As measured, AgCl (Fm-3m) has an ionisation energy of 7.55 eV (UPS).
Q: What does DFT (PBEsol) give for the (110) face of NaCl-type silver chloride (3.9 Å film)?
A: The IP is 6.05 eV.

Q: What does DFT (PBEsol) give for the (112̄0) face of Cs₂GeCS (space group P6̄m2, no. 187) (3.6 Å film) (remark: doubtful: the cells may differ in a second way, such as a distortion that only some of them made, so their differences needn't come from the stated change)?
A: The near-Fermi-level density of states (DOS, window half-width ≈ 0.2 eV) is 1.398 states/eV per atom.

As measured, the (110) surface of GaP (F-43m) has an ionisation energy of 6.01 eV ((110) face).
Q: What does RPBE give for the (110) face of gallium phosphide (7.7 Å film)?
A: The IP is 5.25 eV.

Task: estimate the DFT (PBE) result for the (100) surface of Ti2Si3Ge (space group C2) (8.5 Å film).
Answer: calculated band gap 0.00 eV

Q: What does HSEsol give for a 2D slab of W₃Te₂S₄?
A: The electron affinity χ is 3.39 eV.

Q: What does DFT (PBEsol) give for a neutral Cu vacancy (site 3 of 5) in Cu7Zn (space group P2/m) (32-atom cell)?
A: The near-Fermi-level density of states (DOS, window half-width ≈ 0.4 eV) is 0.309 states/eV per atom.

Task: estimate the DFT (PBE) result for a neutral V_As center in Ga₂Al₂N₃As (space group P3m1, no. 156) (32-atom cell).
Answer: near-Fermi-level density of states (DOS, window half-width ≈ 0.4 eV) 0.143 states/eV per atom

Experimentally, BaS (cubic, Fm-3m) has an ionisation energy of 4.9 eV (298 K, photoelectric threshold).
Task: estimate the DFT (PBE) result for the (110) face of rocksalt barium sulfide (space group Fm3̄m, no. 225) (13.3 Å film).
Answer: IP 3.69 eV

In the lab, bulk K2SiF6 (Fm-3m) shows an optical gap of 9.6 eV (powder, 7.3 K, exciton peak in synchrotron VUV luminescence excitation spectrum).
Task: estimate the DFT (PBE) result for the (110) face of cubic potassium hexafluorosilicate (space group Fm3̄m, no. 225) (8.6 Å film).
Answer: calculated band gap 6.51 eV

Q: What does MACE-MPA-0 (machine-learned potential) give for CuPt-ordered InAs₀.₅Sb₀.₅?
A: The average volume per atom is 33.0 Å³ per atom.

Task: estimate the DFT (PBE) result for ordered Mg₀.₂Cd₀.₈Se (space group R3m, no. 160).
Answer: calculated band gap 0.73 eV

Task: estimate the DFT (PBE) result for zirconium triselenide (space group P2₁/m, no. 11) (remark: doubtful: it includes the strain energy of another functional's geometry).
Answer: E_form -1.05 eV/atom

Q: What does DFT (PBEsol) give for a (110) thin film of MnCoPtNi (about 8 Å thick (on the ordered crystal's own axes), with Cu for the outermost Mn)?
A: The average nearest-neighbor distance is 2.460 angstrom, the separation of the outermost nuclei along the surface normal is 6.410 angstrom and the minimum distance d_min from a substitution site to any atom in the rest of the slab is 2.482 angstrom.

Task: estimate the DFT (PBE) result for the (112̄0) face of PtSeTe (space group P3m1, no. 156) (11.8 Å film).
Answer: near-Fermi-level density of states (DOS, window half-width ≈ 0.2 eV) 0.403 states/eV per atom

Q: What does DFT (PBE) give for TiZnGa₂ (space group P4/mmm, no. 123)?
A: The near-Fermi-level density of states (DOS, window half-width ≈ 0.4 eV) is 0.336 states/eV per atom.

Q: What does DFT (PBE) give for the (110) face of LiMgPdSn-type RuFeCoSi (8.0 Å film) (remark: doubtful: it includes the strain energy of another functional's geometry)?
A: The surface energy γ is 2.14 J/m².

Task: estimate the HSE06@PBE result for K₂HgO₂ (space group I4/mmm, no. 139).
Answer: calculated band gap 3.58 eV

Task: estimate the GW (G0W0@PBE) result for HfZr₂TiS₄O₄ (space group C2, no. 5).
Answer: calculated band gap 1.51 eV

Q: What does DFT (PBEsol) give for the (111) surface of Co3Fe (space group Pm-3m) (6.0 Å film)?
A: The near-Fermi-level density of states (DOS, window half-width ≈ 0.2 eV) is 0.939 states/eV per atom, the spin polarization near EF is -66.22 % and the largest local magnetic moment (spin contribution) is 2.636 μB.

Task: estimate the DFT (PBEsol) result for C14 Laves phase NbFe2 (space group P63/mmc) (remark: doubtful).
Answer: net magnetization 0.13 μB per atom

Q: What does r2SCAN meta-GGA give for the (112̄0) face of GaAlNP (space group P3m1, no. 156) (3.5 Å film)?
A: The electron affinity χ is 3.10 eV.

Task: estimate the PET-OMat-S (machine-learned potential) result for ordered Sn₀.₅Ge₀.₂₅Si₀.₂₅ (space group R3m, no. 160) (remark: without LO-TO splitting).
Answer: highest Γ-point phonon frequency 311 1/cm

Q: What does DFT (PBEsol) give for the (11-20) surface of AgAl (space group R-3m) (8.8 Å film)?
A: The calculated band gap is 0.00 eV.

Task: estimate the r2SCAN meta-GGA result for B substituting for N in Zr2CN (space group Pmmm) (under +3% of biaxial strain in the (100) plane ({110} on the underlying cubic axes), 1 in 8).
Answer: near-Fermi-level density of states (DOS, window half-width ≈ 0.4 eV) 0.206 states/eV per atom